Calculated properties

| Crystal | Symmetry | Case | observed | Functional | Remark | Result |
|---|---|---|---|---|---|---|
| orthorhombic AlCo3Re2 | #65 | - | - | r²SCAN | - | magnetic moment per atom 0.00 μ_B/atom |
| antifluorite rubidium oxide | - | - | volume 25.52 Å³/atom (diffraction) | r²SCAN | - | average volume per atom 25.6 Å³ per atom |
| orthorhombic NiLaLi | #63 | - | - | r²SCAN | - | ρ_calc 4.93 g/cm3; ΔE vs. competing phases 18 meV atom⁻¹; atomisation energy per atom 3.55 eV per atom; total density of states (TDOS) at E_F 0.80 per eV per atom |
| orthorhombic MgSiN2 | Pna21 | - | MgSiN2 (Pna21): smallest direct gap 6.35 eV (film, optical transmittance) | r²SCAN | - | calculated smallest valence-to-conduction band separation at the same k-point 5.18 eV |
| Th4Pd15Cd | P4/mmm | - | - | HSE | - | calculated E_gap 0.00 eV |
| orthorhombic GaTi3O | #63 | - | - | r²SCAN | - | ρ_calc 5.67 g/cm3; ΔE vs. competing phases -21 meV atom⁻¹; atomisation energy per atom 5.39 eV per atom; total density of states (TDOS) at E_F 0.65 per eV per atom |
| monoclinic Bi2Hg4Rb3 | #12 | (001) facet | - | GGA-PBEsol | - | surface energy γ 0.28 J m⁻² |
| Cu2SiSe3 | Cc | (13-3) surface | - | r2SCAN+rVV10 | may be polar | surface energy γ 0.52 J m⁻² |
| orthorhombic Pd3Mn2 | #65 | (011) facet | - | r²SCAN | - | surface energy γ 1.77 J m⁻² |
| Sr2SiS4 | P21/m | - | - | derived from diffusion Monte Carlo on cohesion (with LDA's fixed nodes) and from the RPA on formation and cohesion (on r2SCAN's orbitals) | - | amount by which the random phase approximation underestimates the cohesive energy 0.18 eV per atom |
| monoclinic MnAgAs2O7 | #14 | - | - | r2SCAN+U | - | elastic shear modulus 25 GPa; Young's modulus (Y) 68 GPa |
| η2-CuAl | C2/m | - | - | the filling of voids (a learned potential's choice of filling) | - | lithium uptake in atoms per formula unit 0.4 |